DFT results

## TaMoN (R3m, rhombohedral)
PET-OMAD-S (machine-learned potential) results
second-order elastic constant C$_{44}$: 98.67 GPa
ν (Hill average): 0.345
polycrystalline longitudinal sound velocity: 5.729 km/s
v$_{t}$ (polycrystal): 2.789 km/s
Debye characteristic temperature from elastic data: 403.2 K

## SnPtS$_{4}$ (P3m1, trigonal), -2.4% uniaxial strain parallel to [11$\bar{2}$0]
PBE results
computed bandgap: 0.67 eV

## Fe$_{4}$Co$_{3}$Pt (Im$\bar{3}$m, cubic)
r2SCAN+rVV10 results
DOS near E$_{F}$ (about ±0.2 eV): 0.760 states/eV per atom
spin polarization near the Fermi level: -62.33 %
highest spin moment of any atom: 3.143 μB

## InGaNAs (I2$_{1}$2$_{1}$2$_{1}$, orthorhombic)
r²SCAN results
Debye characteristic temperature from elastic data: 344.9 K

## FeB-type titanium monosilicide, (001) in-plane biaxial strain of +1.2%
r²SCAN results
V/N: 15.0 Å³ per atom

## L12 Au$_{3}$Ni
PBEsol results
Fermi velocity averaged over the Fermi surface: 4.714 10⁵ m/s

## TaMoCo$_{2}$ (Cmmm, orthorhombic)
revTPSS results
remark: doubtful: the k-mesh, or the interpolation on it, may be too coarse
DOS near E$_{F}$ (about ±0.2 eV): 0.909 states/eV per atom
Fermi velocity averaged over the Fermi surface: 4.052 10⁵ m/s

## WC-type molybdenum monocarbide, external pressure of 3 GPa
PBE results
remark: without LO-TO splitting
highest phonon wavenumber at q = 0 (without LO–TO splitting): 600 cm-1

## WMo (Ama2), +0.8% biaxial strain in the (010) plane
optB88-vdW results
DOS near E$_{F}$ (about ±0.2 eV): 0.437 states/eV per atom

## K$_{5}$NaTe$_{3}$ (P$\bar{6}$2m, hexagonal)
r²SCAN results
computed bandgap: 1.55 eV

## HgO (P3221)
LDA results
formation enthalpy: -0.70 eV/atom
lab value: formation enthalpy -89.54 kJ/mol (red hexagonal)

## W$_{3}$ReSSe$_{7}$ (P3m1, trigonal)
PBE+D3(BJ) results
computed bandgap: 0.00 eV

## ZrTiSiGe (Pmm2, orthorhombic)
r²SCAN results
V/N: 17.1 Å³ per atom

## Ti$_{3}$MoSi$_{3}$Ge (Pmm2, orthorhombic), (001) in-plane biaxial strain of -2.4%
PBEsol results
computed bandgap: 0.00 eV

## monoclinic nickel diphosphide, (100) in-plane biaxial strain of -1.6%
PBEsol results
lattice constant a: 6.416 Å
unit-cell edge length b: 5.477 Å
length of lattice vector c: 5.489 Å
ρ: 4.769 g/cc
average nearest-neighbour interatomic distance: 2.148 Å
distance from phosphorus to the closest atom in its first coordination shell: 2.148 Å
lab value: NiP2 (C2/c): a = 6.374, b = 5.616, c = 5.629 Å (single crystal, 100 K, single-crystal X-ray diffraction, on the paper's own axes); unstrained NiP2 (C2/c): density 4.576 g/cm³ (x-ray)

## LaSnAlTiO$_{6}$ (F$\bar{4}$3m, cubic)
PBEsol results
CBM effective mass: 1.36 m0

## Ca$_{2}$Ga$_{2}$O$_{5}$ (Ima2, orthorhombic)
r²SCAN results
V/N: 12.1 Å³ per atom

## Zn7S6Se (R3m)
SevenNet-l3i5 (machine-learned potential) results
second-order elastic constant C$_{44}$: 24.67 GPa
ν (Hill average): 0.317
polycrystalline longitudinal sound velocity: 5.046 km/s
v$_{t}$ (polycrystal): 2.611 km/s
Debye characteristic temperature from elastic data: 316.8 K

## AlCu2InO4 (P-3m1), -2.4% biaxial strain in the (0001) plane, other dimensions held
LDA results
computed smallest direct gap: 1.409 eV

## Cd2HfSnO6 (C2/m)
vdW-DF-cx results
V/N: 12.6 Å³ per atom

## ordered NiP$_{0.5}$As$_{0.5}$ (Amm2, orthorhombic), (001) in-plane biaxial strain of -1%
PET-MAD-S 1.6 (machine-learned potential) results
V/N: 13.0 Å³ per atom

## AuCo$_{2}$AlO$_{4}$ (C2/m, monoclinic)
PBEsol results
DOS near E$_{F}$ (about ±0.2 eV): 0.356 states/eV per atom

## Be$_{2}$CGe (P6$_{3}$/mmc, hexagonal)
PBE results
V/N: 11.2 Å³ per atom

## Ti$_{2}$Sn$_{2}$S$_{7}$Se (P3m1, trigonal), +2.4% uniaxial strain parallel to [1$\bar{1}$00]
LDA results
V/N: 20.4 Å³ per atom

## TaNbO$_{5}$ (Pmn2$_{1}$, orthorhombic)
LDA results
lattice constant a: 3.811 Å
unit-cell edge length b: 3.868 Å
length of lattice vector c: 12.90 Å
ρ: 6.179 g/cc
average nearest-neighbour interatomic distance: 1.886 Å
distance from niobium to the closest atom in its first coordination shell: 1.813 Å

## MnP-type PtGe (Pnma), -3.6% biaxial strain in the (001) plane
LDA results
DOS near E$_{F}$ (about ±0.2 eV): 0.272 states/eV per atom

## AgC$_{12}$, 2D slab
PBEsol results
remark: doubtful: differences from other cells or methods may come from unequal k-meshes, smearings or other settings; without LO-TO splitting
highest phonon wavenumber at q = 0 (without LO–TO splitting): 1605 cm-1

## Sn$_{3}$Sb$_{2}$ (Pn$\bar{3}$m, cubic), (001) in-plane biaxial strain of +2%
PBE results
remark: doubtful: the k-mesh, or the interpolation on it, may be too coarse
DOS near E$_{F}$ (about ±0.2 eV): 0.351 states/eV per atom

## ordered Hf$_{0.5}$Zr$_{0.5}$N (C2/m, monoclinic), +2% uniaxial strain parallel to [100]
PET-OMAD-S (machine-learned potential) results
E(ε) − E(0): 3.879 meV per atom
tension-positive uniaxial stress: 5.225 GPa

## MoSn$_{3}$S$_{8}$ (R$\bar{3}$m, rhombohedral), (0001) in-plane biaxial strain of -1%
PBE results
DOS near E$_{F}$ (about ±0.4 eV): 0.477 states/eV per atom
E(ε) − E(0): 1.110 meV per atom
average in-plane stress (tensile positive): -0.725 GPa

## Hg5SeTe4 (I-4)
PBE results
formation enthalpy: -0.26 eV/atom

## TiSnS$_{4}$ (P$\bar{3}$m1, trigonal), ε$_{biax}$ = +2.4% in the (0001) plane, all other strains zero
TPSS results
hole effective mass (harmonic mean over directions): 0.724 m0